Computed values

Mg6TeS5 in Cm, monoclinic; PBEsol; volume 24 Å³/atom
SnCuMg in F-43m, cubic; LDA; volume 19 Å³/atom [observed: volume 20.09 Å³/atom (diffraction)]